Simulation summary

HgIn2Te2Se2 (P2) was studied in mBEEF, where its conduction-band effective mass equals 0.12 m₀.

Within M11-L, BiCsF4 (P4/mmm, No. 123) is found to have a calculated energy band gap of 3.04 eV.

NbTaV3 (Cm, No. 8) (at 9 GPa) was studied in HSE, where its DOS near EF (about ±0.2 eV) equals 0.898 states/eV per atom.

stannite CdCu2SnTe4 (+1.6% uniaxial strain along [001]) was studied in r²SCAN, where its cell parameter a equals 6.216 Å, its lattice constant c equals 12.57 Å, its crystallographic density Dx equals 5.939 g/cm^3, its nearest-neighbor distance averaged over all atoms equals 2.648 Å, its minimum first-shell distance around Te equals 2.588 Å and its distance from tellurium to the furthest atom in its first coordination sphere equals 2.842 Å. As measured, unstrained CdCu2SnTe4 (I-42m) has a = 6.198, c = 12.256 Å (powder). As measured, unstrained CdCu2SnTe4 (stannite, I-42m) has a density of 6.127 g/cm³ (300 K, X-ray).

Within r²SCAN, Pb2S2SnTe (P-3m1, No. 164) (+1.2% uniaxial strain along [0001]) is found to have an elastic strain energy of 0.615 meV per atom and a uniaxial stress (tension positive) of 0.597 GPa.

ScCdGa (P-6m2) was studied in HSE, where its bulk modulus B0 equals 78 GPa.

MgPbS4SnZn (P2/m, No. 10) (+1.2% uniaxial strain along [010]) was studied in CHGNet 0.3.0 (machine-learned potential) (remark: without LO-TO splitting), where its highest phonon wavenumber at q = 0 (without LO–TO splitting) equals 259 1/cm.

CaRhSi (P4/nmm, No. 129) was studied in vdW-DF-cx, where its DOS near EF (about ±0.2 eV) equals 0.475 states/eV per atom.

Within GGA-PBEsol, Sr2MgCd3In2Sn2 (C2) is found to have an average distance between Mg and its 4 nearest neighbours of 2.871 Å and an average distance between Cd and its 4 nearest neighbours of 2.889 Å.

Within DD-RSH-CAM, indium orthotantalate (Cmmm, No. 65) (+1% uniaxial strain along [100]) is found to have a calculated minimum vertical band gap of 4.969 eV.

Within CAM-B3LYP, GeO8Sb2Sr (C2/m, No. 12) is found to have a lowest ω_opt(Γ) (< 0 if imaginary) of -42.67 1/cm.

Within HSE, GeHf2O8Sn (Cmm2, No. 35) is found to have a volume per atom of 11.6 Å³ per atom.